Simulation summary

HSE run on NaTlS in P4/nmm finished: calculated band gap = 1.88 eV
LAK run on HfMoTiC3 in P3m1 (remark: doubtful: it includes the strain energy of another functional's geometry) finished: formation energy = -0.20 eV per atom
MACE-MPA-0 (machine-learned potential) run on Ga4Sb3As in Cm finished: volume = 28.3 Å³ per atom
GGA-PBEsol run on Ba2N2I in C2/c finished: calculated band gap = 0.00 eV
PET-MAD-S 1.6 (machine-learned potential) run on GaKPH in P3m1 finished: shear modulus (Hill average) = 28.71 GPa, Young's modulus (Hill average) = 69.71 GPa, elastic constant C11 = 109.0 GPa, elastic constant C12 = 25.94 GPa, elastic constant C13 = 20.48 GPa, elastic constant C33 = 46.12 GPa
GGA-PBEsol run on WZ aluminium arsenide finished: volume = 22.8 Å³ per atom; vs experiment: AlAs (F-43m): volume 22.67 Å³/atom (diffraction)
M06-SX run on SnMnCa in P4/nmm finished: largest spin moment on one atom = 4.359 μB
WC run on Cu2BaO2 in I41/amd finished: calculated band gap = 1.31 eV
GGA-PBEsol run on PtRu in P4/nmm finished: density of states within about 0.2 eV of the Fermi level = 0.856 states/eV per atom, mean Fermi velocity = 5.370 10⁵ m/s, shear modulus (Hill average) = 154.2 GPa, Young's modulus (Hill average) = 397.4 GPa, elastic constant C11 = 611.2 GPa, elastic constant C12 = 121.0 GPa
PET-MAD-S 1.6 (machine-learned potential) run on MgHgZn3Se5 in R3m finished: elastic constant C44 = 19.63 GPa, Poisson's ratio (Hill average) = 0.316, longitudinal speed of sound in a polycrystal = 3.914 km/s, transverse speed of sound in a polycrystal = 2.028 km/s, elastic Debye temperature = 231.9 K
LDA+U run on InBa3O in Pm-3m finished: volume = 30.5 Å³ per atom
r²SCAN+D3(BJ) run on PbHfSe3Te in P3m1, +1.6% biaxial strain parallel to (0001) finished: density of states within about 0.2 eV of the Fermi level = 0.166 states/eV per atom, energy relative to the unstrained cell = 4.545 meV/atom, mean in-plane stress, positive in tension = 1.612 GPa